DFT results

trigonal Co₂NiGa₃ (No. 164) was studied in DFT (r2SCAN), where its formation energy equals -0.25 eV/atom. zinc blende gallium(III) antimonide was studied in hybrid DFT (HSE06), where its calculated band gap equals 0.86 eV. In the lab, it shows a band gap of 0.7 eV (zincblende, 300 K). trigonal NiPd₂Te₄ (No. 156) was studied in vdW-DF-cx, where its density equals 8.56 g/cm³, its energy above competing phases equals 25 meV/atom and its states at Fermi level equals 0.53 per eV per atom. Within DFT (r2SCAN), monoclinic Ba₂ZnTeF₄ (No. 6) is found to have a formation energy of -3.17 eV/atom. Within DFT (r2SCAN), the (010) facet of orthorhombic La₂NiC (No. 63) is found to have an adsorption energy of whole CH4 in r2SCAN of -0.13 eV. The (102) facet of tetragonal Zn₃WO₆ (No. 113) was studied in r2SCAN+rVV10, where its semilocal ionisation energy equals 7.24 eV and its semilocal electron affinity equals 4.93 eV. monoclinic TiV₂MoO₁₀ (No. 7) was studied in G0W0 with the Bethe-Salpeter equation (from r2SCAN), where its energy of the lowest direct exciton by G0W0 and the Bethe-Salpeter equation equals 3.09 eV and its calculated binding energy of the exciton that the optical gap counts equals 0.60 eV. NaMnAlO4 (Pmmn) was studied in hybrid DFT (HSE06), where its calculated least direct gap equals 4.36 eV. orthorhombic Ag₉Au₁₇Bi (No. 44) was studied in DFT-PBEsol, where its density equals 16.13 g/cm³, its energy above competing phases equals 28 meV/atom and its states at Fermi level equals 0.25 per eV per atom. Within DFT (r2SCAN), monoclinic Mn₂AlSi₂ (No. 12) (non-spin-polarized) is found to have a volume of 12.7 Å³/atom. tetragonal BaMgGa₂ (No. 141) was studied in r2SCAN+rVV10, where its shear modulus equals 21 GPa and its Young's modulus equals 51 GPa. trigonal Ba₃Ta₂VO₉ (No. 164) was studied in hybrid DFT (HSE06), where its calculated band gap equals 1.79 eV. rhombohedral Zr₉Au₄C₆ (No. 166) was studied in DFT (r2SCAN), where its shear modulus equals 94 GPa and its Young's modulus equals 238 GPa. Within r2SCAN+rVV10, CuInSe2 (Pbam) is found to have a formation energy of -0.50 eV/atom. In the lab, CuInSe2 (I-42d) shows a formation enthalpy of -200 kJ/mol. orthorhombic CsKAgSeBr (No. 36) was studied in r2SCAN+rVV10, where its magnetic moment equals 0.00 μB/atom. Within DFT (r2SCAN), orthorhombic KAgHfTe₂S (No. 62) is found to have a formation energy of -1.12 eV/atom.